| Crystal | Space group | System | Functional | Remark | Result | measured |
|---|---|---|---|---|---|---|
| cubic calcium tantalum oxide CaTaO₃ | Pm-3m | in the SrTaO₃ lattice | MACE-MPA-0 (machine-learned potential) | - | longitudinal speed of sound in a polycrystal 5.888 km/s; transverse speed of sound in a polycrystal 2.776 km/s; elastic Debye temperature 391.7 K | - |
| TiTaSe4 | P-6m2 | - | DFT (r2SCAN) | - | density of states within about 0.2 eV of the Fermi level 0.510 states/eV per atom | - |
| delafossite CuInO2 | R-3m | -2% biaxial strain in the (0001) plane | DFT-PBE | - | energy relative to the unstrained cell 7.689 meV/atom | - |
| Au5HCl4 | I4/mmm | on the lattice of Au5HBr4 | rVV10 | - | lowest optical phonon at the zone centre (negative if imaginary) -548.8 cm⁻¹ | - |
| hexagonal lanthanum scandium germanide La₃ScGe₃ | P-6m2 | under 1.5 GPa pressure | SevenNet-l3i5 (machine-learned potential) | doubtful: it relaxed to a cell whose proportions differ from the given one's by over 8% | volume 27 Å³ per atom | - |
| monoclinic Ti-Ta-W-Cr compound TiTa₂W₂Cr | C2/m | - | DFT-PBE | - | density of states within about 0.2 eV of the Fermi level 0.444 states/eV per atom | - |
| trigonal tin gallium telluride Sn₂Ga₂Te₅ | P-3m1 | - | rVV10 | without LO-TO splitting | top optical phonon 150 cm⁻¹ | - |
| orthorhombic hafnium tungsten niobium oxide HfWNb₂O₈ | Pmmm | - | DFT-PBEsol | - | calculated band gap 0.0 eV | - |
| orthorhombic titanium tantalum silicide TiTaSi₄ | Amm2 | - | DFT-PBE | - | volume 15 Å³ per atom | - |
| VSnS2Se2 | P3m1 | - | rev-vdW-DF2 | - | net moment 0.2 μB per atom | - |
| titanium telluride TiTe₂ | - | two-dimensional structure, in the MoTe₂ lattice | DFT-PBE | - | mean distance to the nearest neighbour 2.743 Å; height between the outermost atoms 3.668 Å; mean distance from the Ti site to its 8 nearest neighbours 2.932 Å | - |
| cubic perovskite SnPbO₃ | - | under 7.5 GPa pressure | DFT-PBEsol | - | volume 13 Å³ per atom | SnPbO3 (Fd-3m) at ambient pressure: volume 15.39 Å³/atom (diffraction) |